- hexagonal K₃Sb, at 1 gigapascals: vdW-DF2 V/N 41.5 Å3/atom [experiment: K3Sb (P63/mmc) at ambient pressure: volume 42.02 Å³/atom (diffraction)]